{"compound": "InKO6Si2", "space_group": "C2/c, monoclinic", "method": "MACE-MPA-0 (machine-learned potential)", "volume [Å³/atom]": 12.8}
{"compound": "CoIn2", "space_group": "I4/mcm, tetragonal", "measured": "CoIn2 (Fddd): volume = 18.46 Å³/atom (diffraction)", "method": "PET-OMat-S (machine-learned potential)", "volume [Å³/atom]": 19.1}
{"compound": "CdCsCuS2", "space_group": "Cmme, orthorhombic", "method": "GGA-PBEsol", "volume [Å³/atom]": 26.0}
{"compound": "C4NbSi2W", "space_group": "P3m1, trigonal", "method": "r2SCAN meta-GGA", "volume [Å³/atom]": 11.9}
{"compound": "Pt2S4Se2Sn", "space_group": "P3m1, trigonal", "method": "r²SCAN+D3(BJ)", "volume [Å³/atom]": 20.9}
{"compound": "spinel nickel orthogermanate", "method": "HSE06 hybrid DFT", "volume [Å³/atom]": 10.0}
{"compound": "BiS4Se2Y3", "space_group": "Pm, monoclinic", "method": "rVV10", "volume [Å³/atom]": 27.1}
{"compound": "ClLi4N", "space_group": "R-3m, rhombohedral", "method": "DFT-LDA", "volume [Å³/atom]": 11.9}